formula	space group	case	theory	remark	result	experimental value
Mo4AlS8	I-4m2	Br substituting for S (3-fold site), 1 in 16	DFT (r2SCAN)	doubtful: the cell's symmetry or starting geometry may have kept it from a lower structure	substitution energy E_sub 0.60 eV	-
SnO	-	F substituting for O in a sheet, 25% F	PBE+D3	-	work function φ 2.94 eV	-
ScVGe4	F222	(110) surface, 8.7 Å film	DFT-PBEsol	-	γ_surf 1.39 J m⁻²	-
trigonal Al3NiPt	P3m1	-	SCAN	-	density of electronic states g(E) within roughly 0.4 eV on either side of the Fermi level 0.224 states/eV per atom	-
rhombohedral ordered Mg0.5Zn0.5Te	R3m	-	hybrid DFT (HSE06)	-	calculated E_gap 2.32 eV	-
tetragonal ordered Sr0.5Ca0.5TiO3	I-42m	(100) surface plane, thickness t = 5.4 Å	DFT-PBEsol	-	nearest-neighbor distance averaged over all atoms 1.946 angstrom; height difference between the highest and lowest nuclei in the film 4.542 angstrom; min. internuclear distance 1.769 angstrom	-
magnesium oxide (MgO)	-	(110) film, approximately 14 Å thick, with Zn on the outermost Mg sites	DFT (LDA)	-	ionization potential (IP) 5.48 eV	-
Ga3AlAs2Sb2	Pmm2	-	DFT-PBE	-	lattice constant a 4.236 angstrom; b 4.239 angstrom; lattice constant c 11.96 angstrom	-
hexagonal CaFCl	P63/mmc	(11-20) surface plane, thickness t = 5.9 Å	r2SCAN+rVV10	-	ionization potential (IP) 6.87 eV	-
zinc-blende Si0.5Ge0.5	-	(110) surface plane, 3.9 Å thick hydrogen-passivated film	PW91	-	E_vac − E_CBM 2.93 eV	-
alpha-lithium aluminum oxide	R-3m	(11-20) surface plane, thickness t = 5.6 Å	DFT-PBE	-	ionization potential (IP) 5.98 eV	-
monoclinic GaInO3	C2/m	-	MACE-MPA-0 (machine-learned potential)	-	average volume per atom 12.9 Å³/atom	GaInO3 (P63/mmc): volume 11.42 Å³/atom (diffraction)
LiNbO3-type magnesium metasilicate	-	(11-20) surface plane, thickness t = 7.3 Å	DFT-PBEsol	-	calculated E_g^dir 3.772 eV	bulk MgSiO3 (enstatite, Pbca): band gap 8.8 eV (300 K, normal-incidence specular reflectance)
orthorhombic cadmium germanium arsenide (CdGeAs2)	Aem2	antimony on the germanium site (site 2 of 2), dopant: Sb, 25%	DFT (LDA)	-	calculated electronic gap between occupied and empty levels 0.000 eV	-
rock-salt TiN	Fm-3m	(001) surface, 12.6 Å film	DFT-PBE	-	density of electronic states g(E) within roughly 0.2 eV on either side of the Fermi level 0.355 states/eV per atom	-
zircon-type BTaO4	-	(110) surface plane, thickness t = 6.6 Å	SevenNet-0 (machine-learned potential)	-	γ_surf 1.37 J m⁻²	-
monoclinic HfVS4	P2/m	sheet, 1L	MACE-MPA-0 (machine-learned potential)	doubtful: it includes the strain energy of another functional's geometry	E_form -1.16 eV/atom	-
tetragonal Ta5As4	I4/m	(110) surface plane, thickness t = 13.8 Å	DFT (r2SCAN)	-	density of electronic states g(E) within roughly 0.2 eV on either side of the Fermi level 0.398 states/eV per atom	-
monoclinic ordered W0.5Mo0.5Si2	C2/m	-	PET-MAD-S 1.6 (machine-learned potential)	-	lowest optical phonon frequency at Γ (imaginary shown as negative) 167.7 1/cm	-
rhombohedral ordered AlAs0.5Sb0.5	R3m	(11-20) surface plane, thickness t = 12.6 Å	DFT-PBEsol	-	γ_surf 0.63 J m⁻²	-
thorite (thorium silicate)	-	(110) surface plane, thickness t = 7.6 Å	DFT-PBEsol	-	ionization potential (IP) 7.01 eV	-
trigonal ordered WSe1.25Te0.75	P3m1	antimony on the tungsten site (site 2 of 4), sublattice concentration 1/12	PBE+D3(BJ)	-	lattice constant a 3.400 angstrom; lattice constant c 26.27 angstrom; mean distance between the dopant and its 6 nearest neighbours 2.837 angstrom; volume change per atom 2.223 %	-
triclinic triarsenic acid (H5As3O10)	P-1	sheet, 2 monolayers	rev-vdW-DF2	-	ionization potential (IP) 7.66 eV	-
Ag2PdO2	Immm	(010) surface, 9.1 Å film	DFT-PBEsol	-	work function φ 4.92 eV	-
half-Heusler RuNbSb	-	-	DFT-PBE	-	calculated E_gap 0.36 eV	-
rhombohedral manganese(II) sulfide (MnS)	R-3m	neutral boron interstitial defect, 28-atom host supercell	DFT (r2SCAN)	-	net μ_spin per cell 3 Bohr magnetons; maximum local spin moment 4.137 Bohr magnetons	-
rhombohedral ScGa5N6	R3	neutral nitrogen self-interstitial, 24-atom host supercell	hybrid DFT (HSE06)	-	calculated maximum gap around the Fermi energy 1.726 eV; calculated electronic gap between occupied and empty levels 1.726 eV; net μ_spin per cell 1 Bohr magnetons; maximum local spin moment 0.317 Bohr magnetons	-
bcc iron	-	(001) surface plane, thickness t = 10.1 Å	DFT-PBEsol	-	density of electronic states g(E) within roughly 0.2 eV on either side of the Fermi level 1.127 states/eV per atom; spin polarization P close to the Fermi level -14.23 %; maximum local spin moment 2.913 Bohr magnetons	-
tetragonal ordered Hf0.5Zr0.5C	P4/mmm	neutral vacancy on the zirconium sublattice, relative to the pure elements, supercell of 32 atoms	DFT-PBEsol	-	energy of formation 9.37 eV	-
monteponite (cadmium oxide)	-	-	optB88-vdW	-	average volume per atom 13.3 Å³/atom	volume 12.95 Å³/atom (diffraction)
hexagonal hafnium disulfide (HfS2)	P63/mmc	sheet, 4 monolayers	DFT-PBEsol	-	E_vac − E_CBM 6.22 eV	-
beta-TaNO	P21/c	(010) surface, 5.0 Å film	BLYP	-	E_vac − E_CBM 2.16 eV	-